monoclinic HfSiO4 in #11 | r²SCAN | computed electronic band gap: 5.21 eV [expt.: HfSiO4 (amorphous): band gap 6.0 eV]
tetragonal Ba6ZrSnO2 in #123 | HSE06 | computed electronic band gap: 0.00 eV
trigonal ordered Ge0.125Si0.875 in #156 | HSE06 | computed electronic band gap: 0.94 eV
trigonal ordered Zr0.5Ti0.5S1.5Se0.5 in #156, uniaxial strain ε = +1% along [11-20] | LDA | computed electronic band gap: 0.00 eV
trigonal ordered In0.5Al0.5P in #156, (0001) biaxial strain, ε = +1% | GLLB-SC | computed electronic band gap: 2.37 eV [expt.: In0.5Al0.5P (alloy, F-43m): smallest direct gap 2.69 eV (film, 5 K)]
WMoS4, sheet, -0.5% biaxial strain in its plane | r²SCAN | computed electronic band gap: 1.89 eV
rhombohedral MgZn5O6 in #146 | HSE06@PBE | computed electronic band gap: 2.98 eV
orthorhombic RbC8 in #70, at 8 gigapascals | r²SCAN | computed electronic band gap: 0.00 eV [expt.: RbC8 (Fddd) at ambient pressure: band gap 0 eV (a metal, no gap)]
NbWS4, nanosheet, uniaxial strain ε_yy = -1%, y in-plane and ⊥ shortest lattice vector | LDA | computed electronic band gap: 0.00 eV
CdCoSe2 in R3m | PBEsol | computed electronic band gap: 0.00 eV
AlN | B3PW91 | computed electronic band gap: 6.14 eV [expt.: band gap 6.2 eV (2H, 300 K)]
hexagonal In2S3 in #169 | PBEsol | computed electronic band gap: 1.66 eV [expt.: In2S3 (β, I41/amd): band gap 2.0 eV]
trigonal Bi2O3 in #164, at 4.5 gigapascals | PBE0@PBE | computed electronic band gap: 2.67 eV [expt.: Bi2O3 (phase not stated): band gap 2.8 eV (n-type electrode)]
wurtzite MnO in #186, ferromagnetic (0001) sheets with alternating magnetization | PBEsol | computed electronic band gap: 0.00 eV [expt.: MnO (Fm-3m): band gap 3.6 eV (298 K)]
Ti3Pt3GeSi2 in P-6 | PBEsol | computed electronic band gap: 0.00 eV
rhombohedral ScZrC2 in #166 | PBEsol | computed electronic band gap: 0.00 eV